Relaxed structures from a DFT study of interstitial F in LiNbO3 (R3c)

They can include metastable forms and reference structures, such as a clean host or a free molecule. Learned potentials proposed many of the starting structures, and made any amorphous part.

A periodic cell (FLi16Nb16O48, charge -2, atomic moments summing to 0.9 μB), relaxed in r2SCAN with forces of up to 0.19 eV/Å left:
81
Lattice="-5.1376 -8.8986 0 -10.2753 0 0 -5.1376 -2.9662 -9.2559" pbc="T T T"
Li -15.41 -11.859 -9.248
Li -5.148 -2.946 -9.142
Nb -12.83 -10.412 -8.595
Nb -10.262 -5.979 -8.588
Nb -18.002 -10.404 -8.506
Nb -15.425 -5.936 -8.515
O -6.896 -6.213 -7.765
O -14.527 -10.542 -7.655
O -9.334 -7.354 -7.661
O -11.969 -6.088 -7.65
O -11.829 -2.874 -7.668
O -6.684 -2.819 -7.658
O -9.357 -10.641 -7.59
O -17.291 -8.886 -7.634
O -12.212 -8.831 -7.642
O -14.473 -7.308 -7.622
O -14.779 -4.411 -7.6
O -9.591 -4.424 -7.628
Li -7.671 -4.482 -7.12
Li -10.302 -8.995 -6.937
Li -15.421 -8.914 -6.905
Li -12.869 -4.42 -6.92
Nb -12.801 -7.405 -6.278
Nb -10.215 -2.967 -6.28
Nb -7.747 -7.414 -6.242
Nb -5.215 -3.042 -6.091
O -6.328 -4.607 -5.709
O -11.008 -10.231 -5.479
O -8.709 -8.82 -5.364
O -16.351 -7.599 -5.356
O -13.705 -3.19 -5.396
O -16.098 -10.335 -5.338
O -13.855 -8.722 -5.297
O -11.174 -7.566 -5.316
O -13.547 -5.87 -5.324
O -8.466 -5.943 -5.326
O -11.212 -4.297 -5.311
O -8.55 -3.089 -5.34
Li -15.434 -6.005 -4.667
Li -12.836 -1.516 -4.658
Li -12.854 -10.295 -4.612
Li -10.259 -5.915 -4.568
F -5.584 -3.282 -4.054
Nb -15.417 -8.922 -3.957
Nb -12.788 -4.491 -3.969
Nb -7.625 -4.422 -3.997
Nb -10.269 -8.925 -3.945
O -11.798 -5.864 -3.066
O -6.622 -5.769 -3.093
O -9.338 -4.754 -3.112
O -11.962 -9.162 -3.046
O -6.848 -9.037 -3.024
O -14.75 -7.372 -3
O -9.579 -7.433 -3.015
O -12.157 -2.91 -3.014
O -4.138 -1.353 -3.039
O -9.37 -1.327 -2.953
O -4.057 -4.682 -2.868
O -7.43 -2.962 -2.81
Li -10.216 -3.05 -2.357
Li -12.821 -7.44 -2.296
Li -7.682 -7.379 -2.318
Li -5.06 -2.977 -2.266
Nb -2.512 -1.469 -1.66
Nb -10.261 -5.944 -1.631
Nb -5.075 -5.942 -1.631
Nb -7.743 -1.471 -1.545
O -10.932 -4.39 -0.771
O -13.585 -8.806 -0.698
O -8.399 -8.846 -0.692
O -11.261 -7.305 -0.734
O -6.129 -7.259 -0.683
O -13.719 -6.124 -0.654
O -8.58 -6.103 -0.746
O -5.834 -4.384 -0.73
O -3.585 -2.791 -0.698
O -11.184 -1.645 -0.667
O -6.053 -1.648 -0.707
O -8.73 -2.811 -0.587
Li -7.699 -4.456 -0.004
Li -12.816 -4.438 -0.033

A periodic cell (FLi16Nb16O48, charge +5), relaxed in r2SCAN with forces of up to 0.32 eV/Å left:
81
Lattice="-5.1376 -8.8986 0 -10.2753 0 0 -5.1376 -2.9662 -9.2559" pbc="T T T"
Li -12.731 -7.432 -9.228
Li -10.091 -2.962 -9.177
Nb -17.849 -10.663 -8.876
Nb -15.278 -5.89 -8.556
Nb -12.814 -10.322 -8.545
Nb -10.218 -6.003 -8.511
O -12.171 -8.748 -7.67
O -11.925 -6.076 -7.7
O -9.572 -4.409 -7.706
O -14.737 -4.33 -7.656
O -11.81 -2.891 -7.667
O -14.441 -10.608 -7.643
O -14.482 -7.275 -7.552
O -6.798 -5.968 -7.567
O -6.506 -2.672 -7.623
O -17.315 -8.974 -7.525
O -9.299 -7.342 -7.514
O -9.032 -10.125 -7.323
Li -7.689 -4.2 -7.11
Li -15.326 -9.009 -6.872
Li -10.444 -8.828 -6.899
Li -12.834 -4.446 -6.905
O -7.999 -9.477 -6.52
Nb -7.634 -7.125 -6.387
Nb -12.868 -7.406 -6.232
Nb -10.245 -3.042 -6.226
Nb -5.151 -3.005 -6.118
O -8.525 -3.25 -5.401
O -13.697 -3.202 -5.394
O -15.952 -10.359 -5.333
O -13.808 -8.749 -5.329
O -16.452 -7.676 -5.288
O -11.128 -7.671 -5.292
O -13.495 -5.872 -5.324
O -6.096 -4.364 -5.275
O -11.235 -4.341 -5.295
O -10.897 -10.319 -5.207
O -8.467 -5.955 -5.212
Li -12.899 -10.434 -4.897
Li -12.604 -1.755 -4.767
Li -10.345 -5.977 -4.591
Li -15.374 -5.945 -4.548
F -8.722 -9.68 -3.907
Nb -15.475 -8.841 -3.937
Nb -12.869 -4.468 -3.919
Nb -7.728 -4.499 -3.911
Nb -10.537 -8.842 -3.777
O -14.745 -7.323 -3.07
O -12.308 -2.829 -3.071
O -9.656 -7.357 -2.991
O -6.731 -5.799 -2.991
O -11.83 -5.739 -2.957
O -4.247 -4.667 -3.026
O -9.388 -4.567 -2.952
O -7.032 -2.91 -3.028
O -9.333 -1.446 -3.016
O -12.188 -8.941 -2.937
O -6.651 -9.071 -2.833
Li -12.934 -7.235 -2.493
Li -10.477 -2.952 -2.397
Li -7.716 -7.446 -2.294
Li -5.23 -3.202 -2.305
O -4.944 -1.312 -2.111
Nb -7.876 -1.601 -1.818
Nb -5.128 -5.961 -1.582
Nb -10.189 -5.837 -1.61
Nb -2.624 -1.51 -1.579
O -5.869 -1.506 -0.998
O -8.276 -8.829 -0.654
O -11.194 -7.333 -0.664
O -6.089 -7.29 -0.688
O -13.702 -6.215 -0.729
O -8.555 -6.096 -0.704
O -5.767 -4.366 -0.721
O -11.242 -1.788 -0.694
O -13.652 -8.981 -0.626
O -10.95 -4.453 -0.577
O -8.641 -2.878 -0.63
O -3.521 -2.905 -0.639
Li -12.844 -4.526 -0.35
Li -0.202 -0.094 -0.134

A periodic cell (FLi16Nb16O48, charge +2, atomic moments summing to 0.9 μB), relaxed in r2SCAN with forces of up to 0.75 eV/Å left:
81
Lattice="-5.1376 -8.8986 0 -10.2753 0 0 -5.1376 -2.9662 -9.2559" pbc="T T T"
Li -12.881 -7.428 -9.204
Li -10.214 -3.032 -9.236
Li -5.256 -3.048 -9.244
Nb -17.897 -10.581 -8.887
Nb -12.848 -10.372 -8.531
Nb -15.446 -5.971 -8.528
Nb -10.307 -5.938 -8.513
O -16.549 -9.06 -8.079
F -9.467 -10.612 -7.741
O -14.803 -4.406 -7.653
O -11.895 -2.832 -7.696
O -14.518 -10.603 -7.645
O -12.185 -8.845 -7.64
O -14.418 -7.291 -7.649
O -9.308 -7.282 -7.604
O -6.86 -6.237 -7.63
O -11.989 -6.099 -7.642
O -9.629 -4.388 -7.648
O -6.723 -2.859 -7.648
O -17.708 -9.055 -7.387
Li -7.758 -4.422 -7.005
Li -10.311 -8.901 -6.887
Li -12.889 -4.436 -6.921
Li -15.156 -8.907 -6.753
Nb -12.851 -7.372 -6.209
Nb -5.228 -3.053 -6.184
Nb -10.285 -2.962 -6.195
Nb -7.805 -7.278 -6.088
O -16.112 -10.298 -5.363
O -10.959 -10.339 -5.385
O -11.321 -4.307 -5.355
O -13.785 -3.141 -5.374
O -8.75 -8.756 -5.324
O -13.865 -8.738 -5.316
O -16.383 -7.583 -5.318
O -11.205 -7.594 -5.315
O -13.575 -5.862 -5.329
O -8.536 -5.787 -5.259
O -6.19 -4.389 -5.301
O -8.628 -3.127 -5.295
Li -12.866 -10.334 -4.656
Li -7.735 -10.365 -4.646
Li -5.149 -5.969 -4.555
Li -10.407 -5.916 -4.598
Nb -15.451 -8.907 -3.884
Nb -10.297 -8.918 -3.906
Nb -7.755 -4.453 -3.853
Nb -12.894 -4.413 -3.922
O -12.002 -9.139 -3.071
O -11.876 -5.786 -3.07
O -6.854 -9.082 -3.017
O -14.766 -7.355 -3.01
O -9.612 -7.359 -3.048
O -6.771 -5.801 -2.98
O -9.43 -4.605 -2.96
O -4.275 -4.645 -3.002
O -12.2 -2.895 -3.034
O -7.013 -2.919 -3.003
O -9.335 -1.381 -3.021
O -4.187 -1.382 -3.021
Li -12.831 -7.432 -2.639
Li -7.733 -7.439 -2.264
Li -5.124 -2.988 -2.261
Li -10.352 -2.944 -2.28
Nb -10.29 -5.933 -1.653
Nb -5.153 -5.931 -1.566
Nb -7.719 -1.584 -1.648
Nb -2.613 -1.48 -1.603
O -11.326 -7.481 -0.95
O -13.654 -8.904 -0.722
O -8.393 -8.838 -0.711
O -6.154 -7.299 -0.704
O -8.677 -6.138 -0.689
O -11.03 -4.456 -0.702
O -5.852 -4.406 -0.69
O -8.753 -2.872 -0.715
O -3.644 -2.828 -0.717
O -11.234 -1.733 -0.692
O -6.106 -1.659 -0.682
O -13.754 -6.085 -0.618
Li -2.651 -4.352 -0.082

A periodic cell (FLi16Nb16O48, charge +1), relaxed in r2SCAN with forces of up to 0.19 eV/Å left:
81
Lattice="-5.1376 -8.8986 0 -10.2753 0 0 -5.1376 -2.9662 -9.2559" pbc="T T T"
Li -17.937 -7.439 -9.252
Li -15.391 -11.817 -9.21
Li -12.851 -7.436 -9.206
Li -15.38 -2.974 -9.242
Nb -17.955 -10.406 -8.5
Nb -12.804 -10.403 -8.525
Nb -10.26 -5.97 -8.503
Nb -15.406 -5.93 -8.511
O -11.805 -2.907 -7.707
O -14.498 -10.607 -7.623
O -9.352 -10.573 -7.62
O -12.16 -8.868 -7.621
O -17.27 -8.846 -7.635
O -14.41 -7.31 -7.639
O -9.281 -7.348 -7.615
O -11.927 -6.148 -7.616
O -6.803 -6.125 -7.631
O -9.56 -4.455 -7.567
O -14.706 -4.404 -7.632
O -6.681 -2.862 -7.646
Li -15.38 -8.921 -7.097
Li -10.292 -8.955 -6.871
Li -12.822 -4.461 -6.903
Li -7.653 -4.451 -6.868
Nb -10.224 -3.044 -6.25
Nb -12.861 -7.441 -6.198
Nb -7.769 -7.421 -6.234
Nb -5.122 -2.986 -6.203
O -16.488 -10.26 -5.636
O -11.287 -4.349 -5.363
O -8.486 -3.235 -5.404
O -10.931 -10.333 -5.32
O -13.885 -8.839 -5.327
O -8.702 -8.773 -5.302
O -11.197 -7.628 -5.3
O -16.306 -7.504 -5.279
O -13.543 -5.92 -5.313
O -8.393 -5.916 -5.302
O -6.104 -4.341 -5.309
O -13.736 -3.184 -5.304
Li -7.664 -1.526 -4.666
Li -10.282 -5.954 -4.568
Li -5.129 -5.84 -4.569
O -10.485 -1.863 -4.558
Li -2.731 -1.519 -4.534
Nb -15.502 -8.723 -4.013
Nb -10.293 -8.9 -3.867
Nb -12.826 -4.476 -3.89
Nb -7.705 -4.438 -3.89
O -11.968 -9.108 -2.989
O -6.799 -9.103 -3.02
O -14.707 -7.409 -2.968
O -9.583 -7.366 -3.006
O -11.833 -5.837 -3.019
O -6.704 -5.802 -3.001
O -4.246 -4.684 -3.014
O -9.388 -4.612 -3.026
O -7.058 -2.881 -2.988
O -4.147 -1.37 -2.999
O -12.218 -2.962 -2.949
F -9.279 -1.272 -2.77
Li -7.701 -7.41 -2.269
Li -10.304 -2.974 -2.251
Li -5.102 -3.003 -2.317
Li -12.829 -7.438 -2.239
Nb -10.256 -5.931 -1.579
Nb -5.127 -5.924 -1.559
Nb -2.569 -1.495 -1.553
Nb -7.6 -1.491 -1.484
O -8.394 -8.854 -0.686
O -13.486 -8.847 -0.67
O -11.256 -7.28 -0.696
O -6.129 -7.31 -0.705
O -13.74 -6.125 -0.676
O -8.593 -6.124 -0.681
O -10.93 -4.383 -0.703
O -5.819 -4.386 -0.68
O -3.549 -2.865 -0.664
O -8.653 -2.84 -0.668
O -11.159 -1.672 -0.69
O -5.943 -1.647 -0.636

A periodic cell (FLi16Nb16O48, charge -1), relaxed in r2SCAN with forces of up to 0.19 eV/Å left:
81
Lattice="-5.1376 -8.8986 0 -10.2753 0 0 -5.1376 -2.9662 -9.2559" pbc="T T T"
Li -17.939 -7.431 -9.243
Li -10.241 -2.989 -9.246
Li -15.37 -2.99 -9.128
Nb -17.934 -10.412 -8.534
Nb -12.796 -10.391 -8.506
Nb -15.377 -5.924 -8.508
Nb -10.24 -5.946 -8.529
O -17.245 -8.876 -7.655
O -12.148 -8.766 -7.748
O -9.268 -7.334 -7.668
O -6.811 -6.16 -7.676
O -11.923 -6.079 -7.668
O -9.524 -4.421 -7.652
O -11.768 -2.875 -7.683
O -14.471 -10.555 -7.624
O -9.306 -10.631 -7.637
O -14.409 -7.309 -7.644
O -14.771 -4.403 -7.589
O -6.655 -2.817 -7.607
Li -10.261 -8.94 -7.04
Li -15.364 -8.908 -6.906
Li -7.612 -4.462 -6.918
Li -12.861 -4.418 -6.928
Nb -12.797 -7.416 -6.236
Nb -7.672 -7.449 -6.235
Nb -10.234 -2.995 -6.215
Nb -5.12 -2.91 -6.068
O -11.033 -10.072 -5.659
O -13.57 -3.196 -5.494
O -13.792 -8.783 -5.362
O -8.638 -8.845 -5.358
O -13.516 -5.882 -5.364
O -6.177 -4.393 -5.416
O -16.048 -10.351 -5.326
O -16.278 -7.617 -5.333
O -11.15 -7.53 -5.334
O -8.396 -5.943 -5.348
O -11.186 -4.363 -5.324
O -8.557 -3.152 -5.324
Li -12.815 -10.359 -4.665
Li -10.246 -5.966 -4.564
Li -15.394 -5.941 -4.635
Li -12.756 -1.524 -4.583
Nb -10.243 -8.964 -3.98
F -5.122 -2.58 -4.04
Nb -15.349 -8.913 -3.898
Nb -12.827 -4.459 -3.941
Nb -7.691 -4.513 -3.921
O -11.914 -9.214 -3.077
O -9.661 -7.346 -3.109
O -9.396 -4.68 -3.066
O -6.687 -9.057 -2.958
O -14.64 -7.388 -3.017
O -6.676 -5.87 -3.04
O -11.863 -5.809 -3.026
O -4.189 -4.721 -3.03
O -12.189 -2.889 -3.044
O -9.248 -1.397 -3.02
O -7.151 -3.059 -2.882
O -3.933 -1.028 -2.866
Li -12.775 -7.454 -2.299
Li -7.746 -7.458 -2.318
Li -5.148 -3.076 -2.259
Li -10.26 -3.01 -2.296
Nb -10.257 -5.957 -1.621
Nb -5.098 -5.983 -1.595
Nb -7.685 -1.515 -1.581
Nb -2.509 -1.487 -1.54
O -11.246 -7.34 -0.751
O -8.577 -6.165 -0.759
O -13.499 -8.865 -0.709
O -6.074 -7.321 -0.684
O -13.706 -6.139 -0.685
O -10.925 -4.414 -0.735
O -5.765 -4.414 -0.733
O -8.664 -2.863 -0.653
O -3.519 -2.871 -0.72
O -11.079 -1.665 -0.699
O -5.985 -1.684 -0.725
O -8.316 -8.863 -0.606
Li -7.681 -4.494 -0.004

A periodic cell (FLi16Nb16O48, charge -1), relaxed in r2SCAN with forces of up to 0.19 eV/Å left:
81
Lattice="-5.1376 -8.8986 0 -10.2753 0 0 -5.1376 -2.9662 -9.2559" pbc="T T T"
Li -5.147 -2.966 -9.137
Nb -17.988 -10.396 -8.529
Nb -12.826 -10.376 -8.533
Nb -15.42 -5.918 -8.537
Nb -10.274 -5.931 -8.542
O -14.51 -10.547 -7.665
O -17.285 -8.864 -7.657
O -12.17 -8.786 -7.712
O -14.444 -7.299 -7.663
O -9.315 -7.321 -7.677
O -6.859 -6.162 -7.721
O -11.963 -6.079 -7.684
O -9.554 -4.405 -7.677
O -11.794 -2.863 -7.714
O -9.347 -10.617 -7.62
O -14.799 -4.397 -7.622
O -6.683 -2.787 -7.63
Li -10.295 -8.953 -6.966
Li -12.876 -4.403 -6.969
Li -7.648 -4.447 -6.982
Li -15.411 -8.904 -6.927
Nb -12.849 -7.402 -6.247
Nb -7.716 -7.416 -6.247
Nb -10.267 -2.972 -6.243
Nb -5.138 -2.968 -6.067
O -11.005 -10.152 -5.533
O -6.271 -4.462 -5.549
O -13.558 -3.197 -5.54
O -16.093 -10.335 -5.358
O -13.838 -8.77 -5.363
O -8.689 -8.802 -5.367
O -13.563 -5.876 -5.368
O -8.448 -5.926 -5.351
O -11.198 -4.359 -5.359
O -8.587 -3.115 -5.354
O -16.32 -7.596 -5.349
O -11.191 -7.523 -5.349
Li -12.845 -10.337 -4.65
Li -10.275 -5.931 -4.57
Li -5.172 -5.949 -4.639
Li -12.814 -1.499 -4.644
F -5.135 -2.991 -4.061
Nb -10.281 -8.882 -3.965
Nb -7.705 -4.456 -3.961
Nb -12.828 -4.445 -3.963
Nb -15.413 -8.899 -3.915
O -11.961 -9.14 -3.068
O -9.611 -7.334 -3.078
O -11.817 -5.805 -3.083
O -6.657 -5.791 -3.068
O -9.388 -4.664 -3.083
O -12.207 -2.876 -3.068
O -6.798 -9.049 -3.021
O -14.705 -7.402 -3.008
O -4.095 -4.805 -2.954
O -9.322 -1.368 -3.017
O -4.089 -1.164 -2.956
O -7.221 -2.963 -2.934
Li -12.812 -7.407 -2.311
Li -7.722 -7.396 -2.307
Li -10.281 -2.997 -2.307
Li -5.174 -2.972 -2.244
Nb -5.128 -5.952 -1.589
Nb -10.278 -5.931 -1.626
Nb -7.732 -1.473 -1.593
Nb -2.566 -1.463 -1.593
O -11.278 -7.301 -0.765
O -8.594 -6.114 -0.757
O -10.962 -4.383 -0.766
O -13.553 -8.836 -0.709
O -8.382 -8.838 -0.679
O -6.13 -7.319 -0.723
O -13.745 -6.125 -0.665
O -5.817 -4.389 -0.747
O -8.717 -2.833 -0.677
O -3.572 -2.843 -0.746
O -6.04 -1.668 -0.737
O -11.164 -1.649 -0.712
Li -10.282 -8.879 -0.001
Li -12.828 -4.451 -0.005
Li -7.717 -4.456 -0.008

A periodic cell (FLi16Nb16O48, charge -3), relaxed in r2SCAN with forces of up to 0.16 eV/Å left:
81
Lattice="-5.1376 -8.8986 0 -10.2753 0 0 -5.1376 -2.9662 -9.2559" pbc="T T T"
Li -15.359 -3.093 -9.217
Li -10.295 -2.97 -9.189
Nb -17.937 -10.418 -8.613
Nb -12.8 -10.415 -8.547
Nb -15.465 -6.048 -8.496
Nb -10.221 -5.974 -8.546
O -7.134 -6.13 -7.984
O -14.229 -7.442 -7.872
O -11.933 -6.125 -7.658
O -14.486 -10.618 -7.63
O -9.348 -10.554 -7.609
O -12.097 -8.952 -7.579
O -9.359 -7.355 -7.591
O -14.775 -4.438 -7.618
O -9.586 -4.449 -7.623
O -11.825 -2.877 -7.644
O -6.711 -2.904 -7.645
O -17.242 -8.886 -7.53
Li -15.296 -8.967 -7.062
Li -7.713 -4.487 -6.987
Li -10.225 -8.942 -6.862
Li -12.836 -4.477 -6.94
Nb -7.595 -7.385 -6.361
F -15.829 -6.499 -6.426
Nb -12.859 -7.403 -6.301
Nb -5.049 -2.968 -6.299
Nb -10.287 -2.992 -6.206
O -13.982 -8.739 -5.389
O -13.501 -5.891 -5.363
O -8.341 -5.843 -5.363
O -16.126 -10.405 -5.29
O -11.003 -10.346 -5.336
O -8.798 -8.709 -5.348
O -11.256 -7.613 -5.323
O -11.232 -4.396 -5.328
O -13.68 -3.171 -5.33
O -8.607 -3.117 -5.314
O -6.105 -4.209 -5.225
O -6.437 -7.814 -4.851
Li -7.73 -10.323 -4.636
Li -10.232 -6.004 -4.629
Li -5.127 -5.893 -4.634
Li -7.68 -1.496 -4.573
Nb -10.267 -8.991 -4.014
Nb -7.668 -4.478 -3.988
Nb -15.381 -8.941 -3.892
Nb -12.813 -4.488 -3.886
Li -7.648 -7.528 -3.23
O -11.979 -9.117 -3.029
O -14.697 -7.42 -2.978
O -9.61 -7.414 -3.028
O -11.854 -5.872 -3.02
O -6.684 -5.837 -3.021
O -4.232 -4.697 -3.03
O -9.373 -4.647 -3.002
O -9.297 -1.438 -3.006
O -4.116 -1.406 -3.049
O -6.776 -9.247 -2.884
O -12.139 -3.02 -2.94
O -7.052 -2.963 -2.906
Li -12.784 -7.474 -2.297
Li -5.114 -3.014 -2.319
Li -10.237 -3.023 -2.176
Nb -10.146 -5.977 -1.67
Nb -5.172 -5.987 -1.576
Nb -7.674 -1.509 -1.621
Nb -2.582 -1.492 -1.555
O -3.677 -2.933 -0.807
O -13.522 -8.827 -0.684
O -6.06 -7.384 -0.655
O -11.24 -7.253 -0.651
O -8.534 -6.168 -0.689
O -13.749 -6.086 -0.68
O -10.918 -4.46 -0.686
O -5.871 -4.467 -0.687
O -6.042 -1.673 -0.652
O -8.447 -8.949 -0.604
O -8.782 -2.764 -0.638
O -11.21 -1.732 -0.648
Li -12.795 -4.422 -0.164
Li -7.767 -4.393 -0.06

A periodic cell (FLi16Nb16O48, charge -1), relaxed in r2SCAN with forces of up to 0.24 eV/Å left:
81
Lattice="-5.1376 -8.8986 0 -10.2753 0 0 -5.1376 -2.9662 -9.2559" pbc="T T T"
Li -15.377 -3.076 -9.226
Li -10.287 -3.005 -9.189
Nb -12.801 -10.423 -8.559
Nb -10.234 -5.989 -8.554
Nb -17.952 -10.366 -8.531
Nb -15.5 -6.026 -8.415
O -7.13 -6.155 -7.982
O -14.289 -7.431 -7.852
O -11.953 -6.143 -7.672
O -14.75 -4.419 -7.668
O -11.844 -2.857 -7.65
O -14.487 -10.634 -7.642
O -9.337 -10.565 -7.641
O -17.19 -8.869 -7.591
O -12.124 -8.941 -7.604
O -9.353 -7.36 -7.608
O -9.608 -4.454 -7.635
O -6.698 -2.898 -7.64
Li -15.27 -8.983 -7.019
Li -7.741 -4.472 -6.995
Li -10.251 -8.934 -6.875
Li -12.832 -4.478 -6.945
F -15.852 -6.434 -6.376
Nb -12.849 -7.401 -6.293
Nb -7.644 -7.385 -6.283
Nb -10.272 -2.998 -6.214
Nb -5.108 -2.986 -6.231
O -10.964 -10.336 -5.358
O -13.969 -8.747 -5.39
O -8.782 -8.738 -5.409
O -13.497 -5.891 -5.365
O -8.324 -5.845 -5.387
O -16.109 -10.407 -5.3
O -11.239 -7.618 -5.329
O -11.246 -4.386 -5.341
O -6.105 -4.249 -5.256
O -13.714 -3.167 -5.331
O -8.59 -3.143 -5.318
O -6.442 -7.83 -4.85
Li -12.833 -10.365 -4.612
Li -7.721 -10.344 -4.623
Li -10.251 -5.985 -4.644
Li -5.114 -5.911 -4.588
Nb -15.365 -8.961 -3.89
Nb -10.278 -8.938 -3.945
Nb -12.809 -4.491 -3.894
Nb -7.695 -4.423 -3.898
Li -7.6 -7.529 -3.141
O -9.558 -7.375 -3.087
O -4.121 -1.37 -3.057
O -11.952 -9.104 -3.043
O -14.712 -7.422 -2.989
O -11.839 -5.87 -3.015
O -6.7 -5.811 -3.025
O -9.367 -4.653 -3.025
O -4.231 -4.706 -3.036
O -12.152 -3.015 -2.952
O -6.995 -2.931 -2.974
O -9.256 -1.449 -3.007
O -6.749 -9.269 -2.88
Li -12.813 -7.46 -2.297
Li -5.084 -2.998 -2.317
Li -10.263 -3.006 -2.183
Nb -10.212 -5.993 -1.607
Nb -5.155 -5.983 -1.577
Nb -7.72 -1.512 -1.549
Nb -2.561 -1.503 -1.546
O -3.676 -2.926 -0.813
O -13.507 -8.835 -0.696
O -6.07 -7.374 -0.672
O -11.241 -7.327 -0.709
O -8.576 -6.166 -0.689
O -13.728 -6.107 -0.684
O -10.895 -4.452 -0.713
O -5.87 -4.47 -0.697
O -8.741 -2.816 -0.662
O -6.051 -1.679 -0.675
O -8.433 -8.949 -0.616
O -11.188 -1.754 -0.635
Li -12.821 -4.419 -0.187
Li -7.762 -4.436 -0.013

A periodic cell (FLi16Nb16O48, charge +1), relaxed in r2SCAN with forces of up to 0.31 eV/Å left:
81
Lattice="-5.1376 -8.8986 0 -10.2753 0 0 -5.1376 -2.9662 -9.2559" pbc="T T T"
Li -12.877 -7.413 -9.217
Nb -17.847 -10.473 -8.741
Nb -12.848 -10.383 -8.538
Nb -15.441 -5.965 -8.548
Nb -10.307 -5.946 -8.527
O -16.679 -8.944 -8.153
O -14.504 -10.626 -7.652
F -9.485 -10.618 -7.75
O -14.427 -7.293 -7.665
O -6.861 -6.226 -7.651
O -11.993 -6.11 -7.653
O -14.797 -4.403 -7.658
O -9.617 -4.399 -7.66
O -11.874 -2.881 -7.692
O -12.184 -8.852 -7.644
O -9.336 -7.275 -7.606
O -6.722 -2.866 -7.647
O -17.767 -9.155 -7.193
Li -7.769 -4.445 -6.979
Li -15.238 -8.955 -6.854
Li -10.304 -8.88 -6.882
Li -12.888 -4.447 -6.928
Nb -12.87 -7.387 -6.217
Nb -5.231 -3.058 -6.186
Nb -10.281 -2.984 -6.211
Nb -7.781 -7.318 -6.122
O -16.09 -10.326 -5.355
O -10.963 -10.345 -5.377
O -13.779 -3.134 -5.384
O -13.885 -8.76 -5.35
O -8.785 -8.722 -5.269
O -16.373 -7.571 -5.303
O -11.227 -7.595 -5.315
O -13.58 -5.862 -5.343
O -8.511 -5.81 -5.291
O -6.172 -4.397 -5.299
O -11.311 -4.326 -5.349
O -8.613 -3.146 -5.321
Li -7.729 -10.354 -4.692
Li -12.87 -10.351 -4.639
Li -10.374 -5.928 -4.597
Li -5.15 -5.971 -4.547
Nb -15.447 -8.909 -3.9
Nb -10.306 -8.911 -3.894
Nb -12.891 -4.427 -3.924
Nb -7.754 -4.449 -3.861
O -12.022 -9.12 -3.071
O -11.895 -5.793 -3.051
O -6.853 -9.091 -3.038
O -14.762 -7.359 -3.014
O -9.627 -7.351 -3.033
O -6.775 -5.812 -2.99
O -9.434 -4.618 -2.999
O -4.283 -4.643 -3.02
O -12.204 -2.898 -3.043
O -7.04 -2.913 -3.007
O -9.335 -1.374 -3.016
O -4.207 -1.378 -3.004
Li -12.846 -7.433 -2.462
Li -7.733 -7.449 -2.287
Li -10.337 -2.964 -2.283
Li -5.161 -2.984 -2.262
Nb -10.292 -5.927 -1.631
Nb -5.156 -5.936 -1.577
Nb -7.727 -1.511 -1.618
Nb -2.61 -1.494 -1.608
O -11.302 -7.442 -0.904
O -10.981 -4.375 -0.782
O -13.586 -8.851 -0.708
O -8.395 -8.841 -0.727
O -6.154 -7.308 -0.713
O -8.665 -6.122 -0.685
O -5.857 -4.401 -0.705
O -3.609 -2.852 -0.712
O -8.738 -2.845 -0.707
O -11.223 -1.69 -0.698
O -6.08 -1.663 -0.71
O -13.779 -6.1 -0.633
Li -2.579 -4.411 -0.021
Li -5.081 -0.064 -0.003
Li -0.072 -0.053 -0.006

A periodic cell (FLi16Nb16O48, charge +3), relaxed in r2SCAN with forces of up to 0.21 eV/Å left:
81
Lattice="-5.1376 -8.8986 0 -10.2753 0 0 -5.1376 -2.9662 -9.2559" pbc="T T T"
Li -12.906 -7.434 -9.189
Li -8.003 -7.395 -9.223
Li -10.189 -3.049 -9.225
Nb -17.883 -10.556 -8.919
Nb -12.825 -10.358 -8.509
Nb -10.352 -5.909 -8.507
O -16.324 -8.782 -8.362
Nb -15.433 -5.897 -8.44
F -9.388 -10.533 -7.669
O -17.609 -8.808 -7.724
O -9.65 -4.364 -7.652
O -6.669 -2.857 -7.66
O -11.869 -2.746 -7.681
O -14.48 -10.596 -7.623
O -12.164 -8.832 -7.625
O -14.399 -7.25 -7.615
O -9.333 -7.237 -7.607
O -12.009 -6.074 -7.614
O -6.833 -6.11 -7.552
O -14.738 -4.363 -7.618
Li -10.261 -8.877 -6.962
Li -7.786 -4.393 -6.983
Li -12.84 -4.393 -6.884
Li -15.176 -8.91 -6.759
Nb -12.852 -7.373 -6.19
Nb -5.215 -3.057 -6.182
Nb -10.295 -2.945 -6.204
Nb -7.801 -7.318 -6.121
O -16.104 -10.28 -5.369
O -11.011 -10.337 -5.372
O -8.742 -8.797 -5.389
O -11.341 -4.286 -5.362
O -13.858 -8.744 -5.319
O -16.383 -7.6 -5.331
O -11.193 -7.581 -5.279
O -13.561 -5.867 -5.287
O -6.178 -4.359 -5.269
O -8.636 -3.158 -5.29
O -13.793 -3.13 -5.341
O -8.53 -5.834 -5.232
Li -17.988 -10.365 -4.683
Li -10.431 -5.889 -4.74
Li -12.935 -10.362 -4.642
Li -5.156 -5.972 -4.564
Nb -10.352 -9.03 -3.987
Nb -15.461 -8.886 -3.899
Nb -7.783 -4.456 -3.859
Nb -12.905 -4.412 -3.901
O -11.978 -9.129 -3.039
O -6.829 -9.121 -2.992
O -9.532 -7.427 -3.045
O -14.793 -7.331 -3.046
O -11.839 -5.763 -3.023
O -6.798 -5.811 -2.993
O -4.287 -4.622 -3
O -12.183 -2.905 -3.03
O -7.049 -2.926 -2.985
O -4.182 -1.386 -3.024
O -9.301 -1.349 -3.027
O -9.457 -4.577 -2.874
Li -12.868 -7.402 -2.656
Li -10.333 -2.842 -2.372
Li -7.629 -7.508 -2.248
Li -5.156 -2.993 -2.245
Nb -10.172 -6.139 -1.827
Nb -5.197 -5.914 -1.587
Nb -7.765 -1.602 -1.621
Nb -2.638 -1.52 -1.598
O -11.33 -7.523 -0.965
O -13.691 -8.925 -0.654
O -8.355 -8.874 -0.688
O -6.17 -7.304 -0.716
O -8.677 -6.156 -0.675
O -13.787 -6.146 -0.724
O -5.878 -4.399 -0.677
O -8.805 -2.905 -0.714
O -3.674 -2.848 -0.719
O -11.232 -1.884 -0.701
O -6.133 -1.646 -0.675
O -11.182 -4.881 -0.233
Li -0.162 -0.077 -0.041
